LaLu₅WO₁₂ in P1, triclinic was studied in HSE12+SOC, where its calculated E_g equals 4.7 eV.

Li₇O₂I₃ in I4/mmm, tetragonal was studied in DFT-PBEsol, where its softest optical mode frequency at q = 0 (negative if unstable) equals 53.11 1/cm, its average high-frequency dielectric constant equals 4.293 and its isotropically averaged refractive index n(λ → ∞) equals 2.072.

ZrAuZn₂ in Fm3̄m, cubic was studied in SCAN+rVV10, where its mean density of states in a window of roughly ±0.2 eV centred on E_F equals 0.452 states/eV per atom and its ⟨v_F⟩ equals 4.905 10⁵ m/s.

Within r2SCAN+D3(BJ)-ATM, RbAgBr2 in P4/nmm is found to have an atomic volume of 33 Å3/atom.

Ba₂Ca₂Au₄As₃P in Cm, monoclinic was studied in DFT-HSE06, where its atomic volume equals 24 Å3/atom.

NaGeH in P2₁/m, monoclinic was studied in MACE-MPA-0 (machine-learned potential), where its formation energy equals -0.2 eV atom⁻¹.

Mg₂HfS₃O in Cm, monoclinic was studied in DFT-PBEsol, where its hole effective mass (harmonic mean over directions) equals 0.602 mₑ, its G_VRH equals 21.17 GPa, its isotropic Young's modulus in the Voigt–Reuss–Hill (VRH) scheme equals 50.65 GPa, its Hill-averaged Poisson ratio equals 0.196 and its longitudinal acoustic velocity (polycrystalline average) equals 3.787 km s⁻¹.

NaBaScWO₆ in F4̄3m, cubic was studied in DFT-PBEsol, where its calculated E_g equals 2.3 eV.

Within SevenNet-0+D3(BJ) (machine-learned potential), In₄Al₂AsPSb₄ in C2, monoclinic is found to have a G_VRH of 14.06 GPa, an isotropic Young's modulus in the Voigt–Reuss–Hill (VRH) scheme of 38.53 GPa, a highest phonon frequency at q = 0 for the cell used in the calculation of 335.7 1/cm, a mixing enthalpy with respect to Imm2 In₂AlPSb₂ and Imm2 In₂AlAsSb₂ of 0.388 meV atom⁻¹, a Hill-averaged Poisson ratio of 0.370 and an empirical Vickers hardness estimate of 2.123 GPa.

wurtzite ZnO in P6₃mc, hexagonal (+1% uniaxial strain parallel to [112̄0]) was studied in HISS, where its atomic volume equals 12 Å3/atom. Measurements on unstrained ZnO (P63mc) find a volume of 11.90 Å³/atom (293 K, diffraction).

Within DFT-HSE06, CuAgZnIn in F4̄3m, cubic is found to have an atomic volume of 17 Å3/atom.

Within DFT-PBEsol, Sr₂Nb₂Se₇ in Cmc2₁, orthorhombic is found to have a density ρ of 5.382 g cm⁻³, a mean nearest-neighbour (NN) spacing of 2.597 Å, an a of 5.028 Å, a b lattice parameter of 32.07 Å, a lattice constant c of 6.993 Å and a mean distance between the Se site and its first-shell neighbors of 2.557 Å.

VNi₅ in P1̄, triclinic was studied in DFT-r2SCAN, where its atomic volume equals 11 Å3/atom.

Within DFT-PBEsol, Zr₂AuZn in P4mm, tetragonal (remark: without LO-TO splitting) is found to have an ω_max(Γ) of 217 1/cm.

Within MACE-MPA-0 (machine-learned potential), HfAgCu₄ in F4̄3m, cubic (remark: without LO-TO splitting) is found to have an ω_max(Γ) of 297 1/cm.

Within LAK, Si₂SnGe in Cc, monoclinic (-1% uniaxial strain parallel to [001]) is found to have an atomic volume of 25 Å3/atom.

Within DFT-HSE06, awaruite (Ni₃Fe) is found to have a softest optical mode frequency at q = 0 (negative if unstable) of 212.3 1/cm.

isoferroplatinum (FePt₃) (under biaxial strain of -1.6% in the (001) plane) was studied in r2SCAN+SOC (remark: not the ground state), where its net magnetic moment μ equals 1.2 Bohr magnetons per atom. Experimentally, unstrained Fe0.25Pt0.75 (alloy, Fm-3m) has a saturation moment per atom of 0.94 μB (4.2 K, magnetization).

MgTiPdIn in P4mm, tetragonal (in the MgTiCuIn lattice) was studied in HSEsol, where its calculated E_g equals 0.0 eV.

Within DFT-HSE06, TiNb₂Mo₃ in Cmmm, orthorhombic is found to have a formation energy of -0.1 eV atom⁻¹.

L12 TiPt₃ was studied in r2SCAN-L, where its ⟨v_F⟩ equals 2.340 10⁵ m/s.

Within DFT-HSE06, MgZnHg2S4 in I-42m is found to have a calculated E_g of 1.8 eV.

Sc₂AlIn in Fm3̄m, cubic was studied in HISS, where its mean density of states in a window of roughly ±0.2 eV centred on E_F equals 0.395 states/eV per atom, its ⟨v_F⟩ equals 4.612 10⁵ m/s, its G_VRH equals 34.22 GPa, its isotropic Young's modulus in the Voigt–Reuss–Hill (VRH) scheme equals 89.64 GPa, its c11 equals 88.72 GPa and its c12 equals 73.29 GPa.

Mn₂FeHf₃Sb₆ in P3̄1m, trigonal was studied in AM05, where its net magnetic moment μ equals 0.9 Bohr magnetons per atom.

Within DFT-r2SCAN, CaHg in Cmcm, orthorhombic is found to have a density ρ of 7.093 g cm⁻³, a mean nearest-neighbour (NN) spacing of 3.142 Å and an average of the 2 shortest interatomic distances from the Hg site of 3.077 Å.

AgMnInTe₃ in P1, triclinic ((100) in-plane biaxial strain of +3%, no out-of-plane cell relaxation) was studied in r2SCANh, where its largest local magnetic moment (spin contribution) equals 4.472 Bohr magnetons.

L12 Co₃Pt was studied in DFT-PBEsol, where its net magnetic moment μ equals 1.4 Bohr magnetons per atom.

Within DFT-PBEsol, Mg2TiNbO6 in R3 is found to have a density ρ of 4.480 g cm⁻³, a mean nearest-neighbour (NN) spacing of 1.966 Å, an a of 5.138 Å, a lattice constant c of 13.88 Å and an average of the 3 shortest interatomic distances from the Ti site of 1.935 Å.

Lu2Pt2Al in C2/m was studied in DFT-r2SCAN, where its calculated E_g equals 0.0 eV.

Within CAM-B3LYP, Tl₂MnSnS₄ in I4̄2m, tetragonal is found to have a net magnetic moment μ of 0.0 Bohr magnetons per atom.

Within DFT-PBEsol, InBi₃Sb₄O₁₂ in P1, triclinic is found to have a m_e* of 0.68 mₑ.

Within MACE-MPA-0 (machine-learned potential), L12-ordered Fe₃Pt (under biaxial strain of +2.4% in the (110) plane) is found to have a strain energy E_s of 12.77 meV atom⁻¹ and an average of the two in-plane principal stresses (tension taken as positive) of 6.489 GPa.